{"compound": "Sr₂ZnReO₆", "space_group": "Fm-3m", "method": "GGA-PBE", "V/N [Å^3/atom]": 12.9, "lab value": "Sr2ZnReO6 (I4/m): volume 12.46 Å³/atom (diffraction)"}
{"compound": "Ca₂Cd₆SiGe", "space_group": "P4mm", "system": "-2.4% [001] uniaxial strain", "method": "MACE-MPA-0 (machine-learned potential)", "E(ε) − E(0) [meV/atom]": 2.042, "uniaxial tensile stress (negative in compression) [GPa]": -1.098}
{"compound": "Hf₂WNb₂N₅", "space_group": "Immm", "method": "GGA-PBE", "N(E) within ~0.2 eV of EF [states/eV per atom]": 0.406}
{"compound": "SrZnF₄", "space_group": "Cmc2₁", "method": "PET-MAD-S 1.6 (machine-learned potential)", "V/N [Å^3/atom]": 13.7, "lab value": "SrZnF4 (I41/a): volume 14.42 Å³/atom (diffraction)"}
{"compound": "hexagonal MnNiGe", "space_group": "P63/mmc", "system": "-2% biaxial strain in the (0001) plane", "method": "GGA-PBE", "V/N [Å^3/atom]": 12.3}
{"compound": "Cu₂AlGaO₄", "space_group": "P-3m1", "method": "GGA-PBEsol", "calculated band gap Eg [eV]": 1.37, "lab value": "CuAl0.5Ga0.5O2 (alloy, R-3m): band gap 2.84 eV (optical absorption)"}
{"compound": "Ti₂TaNb₃N₆", "space_group": "Cm", "system": "(100) biaxial strain, ε = +2.4%", "method": "GGA-PBE", "cell length a [angstrom]": 13.34, "b [angstrom]": 3.153, "length of lattice vector c [angstrom]": 6.340, "ρ_calc [g cm⁻³]": 8.173, "nearest-neighbor distance averaged over all atoms [angstrom]": 2.143, "shortest Ta–neighbor distance in the first coordination shell [angstrom]": 2.116}
{"compound": "PtSe2", "space_group": "Pa-3", "system": "at 3 GPa", "method": "GGA-PBE", "V/N [Å^3/atom]": 19.6, "lab value": "PtSe2 (P-3m1) at ambient pressure: volume 20.18 Å³/atom (diffraction)"}
{"compound": "zirconium monogermanide", "space_group": "Fm-3m", "method": "GGA-PBE", "V/N [Å^3/atom]": 20.7}
{"compound": "Ge₂Si", "space_group": "I4/mmm", "method": "rVV10", "remark": "doubtful", "N(E) within ~0.2 eV of EF [states/eV per atom]": 0.440}
{"compound": "scandium(III) oxide", "space_group": "C2/m", "system": "-2.4% [001] uniaxial strain", "method": "r²SCAN", "direction-averaged hole mass mh (harmonic mean) [m₀]": 2.584, "E(ε) − E(0) [meV/atom]": 5.069, "uniaxial tensile stress (negative in compression) [GPa]": -5.182}
{"compound": "CoNiCu", "space_group": "Cm", "method": "MACE-MPA-0 (machine-learned potential)", "remark": "without LO-TO splitting", "ω_max(Γ) [cm-1]": 262}
{"compound": "InAlPAs", "space_group": "Pmm2", "system": "+4.5% shear strain between [100] and [001]", "method": "GGA-PBEsol", "remark": "without LO-TO splitting", "ω_max(Γ) [cm-1]": 402}
{"compound": "alpha-PbO", "space_group": "P4/nmm", "method": "HSE06@PBE", "calculated band gap Eg [eV]": 2.03, "lab value": "band gap 1.9 eV (litharge (α, tetragonal))"}
{"compound": "Pb₂Cd", "space_group": "I4/mmm", "system": "at the lattice parameters of Pb₂In", "method": "GGA-PBEsol", "nearest-neighbor distance averaged over all atoms [angstrom]": 3.315, "average nearest-neighbor distance at the 10-coordinate Cd site [angstrom]": 3.375}
{"compound": "Ga₄TeSe₂S", "space_group": "R3m", "system": "biaxially strained by +4.5% in the (0001) plane, cell otherwise fixed", "method": "PBE+D3(BJ)", "nearest-neighbor distance averaged over all atoms [angstrom]": 2.509, "shortest Ga–neighbor distance in the first coordination shell [angstrom]": 2.456, "longest Ga bond length in the first coordination shell [angstrom]": 2.654}